Hf2Te3S3, atomically thin sheet, +1% in-plane biaxial strain
functional: DFT (PBEsol)
average DOS within approximately ±0.2 eV of the Fermi level: 0.214 states/eV per atom
strain energy: 1.033 meV/atom
mean in-plane stress (σ_xx + σ_yy)/2 (negative in compression): 0.676 N/m

zirconium molybdenum nitride Zr3MoN4 [Cmmm, no. 65], in the unit cell of Ti3MoN4
functional: DFT (PBEsol)
average DOS within approximately ±0.2 eV of the Fermi level: 0.274 states/eV per atom

SnSi3CGe3 [Pmm2], -1.2% biaxial strain in the (001) plane
functional: DFT-LDA
average DOS within approximately ±0.2 eV of the Fermi level: 0.131 states/eV per atom

intermetallic Pt3CoAl4 [R3, no. 146]
functional: DFT-LDA
average DOS within approximately ±0.2 eV of the Fermi level: 0.583 states/eV per atom

CoNiGeSi [P21, no. 4], ε_[100] = -1.2%, uniaxial
functional: DFT (PBE)
average DOS within approximately ±0.2 eV of the Fermi level: 0.471 states/eV per atom
strain energy: 0.971 meV/atom
uniaxial stress (tension positive): -2.159 GPa

Zn3Ga [Immm], +2% biaxial strain in the (001) plane
functional: DFT (PBE)
average DOS within approximately ±0.2 eV of the Fermi level: 0.294 states/eV per atom
Fermi velocity averaged over the Fermi surface: 12.81 10⁵ m/s
average in-plane normal stress (+ tensile, − compressive): 1.541 GPa

palladium platinum selenide PdPtSe2 [R3m, no. 160]
functional: DFT (PBEsol)
average DOS within approximately ±0.2 eV of the Fermi level: 0.552 states/eV per atom
Fermi velocity averaged over the Fermi surface: 6.350 10⁵ m/s

SnSeTe [P3m1, no. 156], in the unit cell of PtSeTe
functional: DFT (PBE)
average DOS within approximately ±0.2 eV of the Fermi level: 0.377 states/eV per atom
Fermi velocity averaged over the Fermi surface: 9.724 10⁵ m/s

Hf2Ti2CN3 [Cm], +1.6% biaxial strain in the (001) plane, other dimensions held
functional: DFT (PBE)
average DOS within approximately ±0.2 eV of the Fermi level: 0.380 states/eV per atom
strain energy: 10.21 meV/atom
average in-plane normal stress (+ tensile, − compressive): 9.155 GPa

GaAlNAs [R3m]
functional: vdW-DF-cx
average DOS within approximately ±0.2 eV of the Fermi level: 0.225 states/eV per atom

intermetallic CaZn2Cu3 [Cmmm, no. 65]
functional: DFT (PBE)
remark: doubtful: the k-mesh, or the interpolation on it, may be too coarse
average DOS within approximately ±0.2 eV of the Fermi level: 0.456 states/eV per atom

D022 titanium trialuminide
functional: DFT (PBEsol)
average DOS within approximately ±0.2 eV of the Fermi level: 0.437 states/eV per atom
Fermi velocity averaged over the Fermi surface: 4.591 10⁵ m/s
Voigt–Reuss–Hill shear modulus: 92.14 GPa
Hill-averaged Young's modulus: 216.8 GPa
second-order elastic constant C11: 201.7 GPa
second-order elastic constant C12: 89.16 GPa
measured: shear modulus = 93 GPa (tI8, polycrystal, average of single-crystal constants), Young's modulus = 215.7 GPa (tI8, polycrystal, average of single-crystal constants), C11 = 217.7 GPa (tetragonal, single crystal), C12 = 57.7 GPa (tetragonal, single crystal)

InAl2N2As [I-4m2, no. 119]
functional: rev-vdW-DF2
average DOS within approximately ±0.2 eV of the Fermi level: 0.171 states/eV per atom

B2 CuPd [Pm-3m]
functional: DFT (PBE)
remark: doubtful
average DOS within approximately ±0.2 eV of the Fermi level: 0.667 states/eV per atom

silver antimonide Ag3Sb [P-6m2, no. 187], biaxial ε_∥ = -1%, (0001) plane
functional: vdW-DF2
remark: doubtful
average DOS within approximately ±0.2 eV of the Fermi level: 0.375 states/eV per atom
Fermi velocity averaged over the Fermi surface: 9.234 10⁵ m/s

ZrHfSe4 [P4/mmm]
functional: DFT (PBE)
remark: doubtful
average DOS within approximately ±0.2 eV of the Fermi level: 0.324 states/eV per atom

intermetallic CoPd [P3m1, no. 156], uniaxial ε_[1-100] = +1.5%, ε_⊥ = 0
functional: DFT (PBEsol)
average DOS within approximately ±0.2 eV of the Fermi level: 0.954 states/eV per atom
spin polarization near E_F: -67.98 %
largest on-site spin moment: 1.951 μB
strain energy: 2.905 meV/atom
uniaxial stress (tension positive): 4.814 GPa
measured: unstrained Co0.5Pd0.5 (alloy, Fm-3m): ordered moment = 1.97 μB (for Co, magnetic diffuse neutron scattering)

CdCuSSe [P3m1, no. 156], external pressure of 4 GPa
functional: r2SCAN meta-GGA
average DOS within approximately ±0.2 eV of the Fermi level: 0.577 states/eV per atom
Fermi velocity averaged over the Fermi surface: 3.706 10⁵ m/s

Au2Cu2BiSb [I4mm]
functional: r2SCAN meta-GGA
average DOS within approximately ±0.2 eV of the Fermi level: 0.394 states/eV per atom

silver aluminum telluride [Amm2, no. 38]
functional: PBE+D3(BJ)
average DOS within approximately ±0.2 eV of the Fermi level: 0.242 states/eV per atom
Fermi velocity averaged over the Fermi surface: 9.103 10⁵ m/s

niobium titanium silicide NbTi3Si4 [Pmmm, no. 47]
functional: PW91
average DOS within approximately ±0.2 eV of the Fermi level: 0.624 states/eV per atom

NiCuSi2 [Pmn21]
functional: DFT (PBE)
average DOS within approximately ±0.2 eV of the Fermi level: 0.399 states/eV per atom

TaNb3As2Sb2 [Cm]
functional: r2SCAN+rVV10
average DOS within approximately ±0.2 eV of the Fermi level: 0.226 states/eV per atom

Ru2Cl3Br3 [Amm2], +2% uniaxial strain along [100]
functional: vdW-DF-C09
average DOS within approximately ±0.2 eV of the Fermi level: 0.733 states/eV per atom
strain energy: 3.218 meV/atom
uniaxial stress (tension positive): 1.877 GPa

intermetallic TaMoCo2 [Cmmm, no. 65], +2.4% [001]/[100] shear strain
functional: revTPSS
remark: doubtful: the k-mesh, or the interpolation on it, may be too coarse
average DOS within approximately ±0.2 eV of the Fermi level: 0.906 states/eV per atom
Fermi velocity averaged over the Fermi surface: 4.052 10⁵ m/s

Pt2PAsSe6 [Cm, no. 8], in the unit cell of Ni2PAsSe6
functional: rev-vdW-DF2
average DOS within approximately ±0.2 eV of the Fermi level: 0.515 states/eV per atom

intermetallic Ag2CuSn [Pmm2, no. 25]
functional: r2SCAN+D3(BJ)
average DOS within approximately ±0.2 eV of the Fermi level: 0.260 states/eV per atom

GdRh3B [Pm-3m], +4.5% shear strain between [110] and [001]
functional: DFT (PBEsol)
average DOS within approximately ±0.2 eV of the Fermi level: 0.681 states/eV per atom
spin polarization near E_F: -0.10 %
largest on-site spin moment: 6.805 μB
strain energy: 6.453 meV/atom
σ_shear: 3.184 GPa

MoSi [Cmmm]
functional: DFT (PBE)
average DOS within approximately ±0.2 eV of the Fermi level: 0.758 states/eV per atom
Fermi velocity averaged over the Fermi surface: 6.147 10⁵ m/s

intermetallic Nb2RuAg [P4/mmm, no. 123], in the unit cell of Nb2RuCu
functional: rev-vdW-DF2
average DOS within approximately ±0.2 eV of the Fermi level: 0.845 states/eV per atom
Fermi velocity averaged over the Fermi surface: 3.140 10⁵ m/s

calcium copper germanide CaCu2Ge2 [I4/mmm, no. 139]
functional: DFT (PBE)
average DOS within approximately ±0.2 eV of the Fermi level: 0.320 states/eV per atom

lanthanum platinum titanium sulfide La2PtTiS6 [Fm-3m, no. 225], in the unit cell of La2NiTiS6
functional: DFT (PBE)
average DOS within approximately ±0.2 eV of the Fermi level: 0.396 states/eV per atom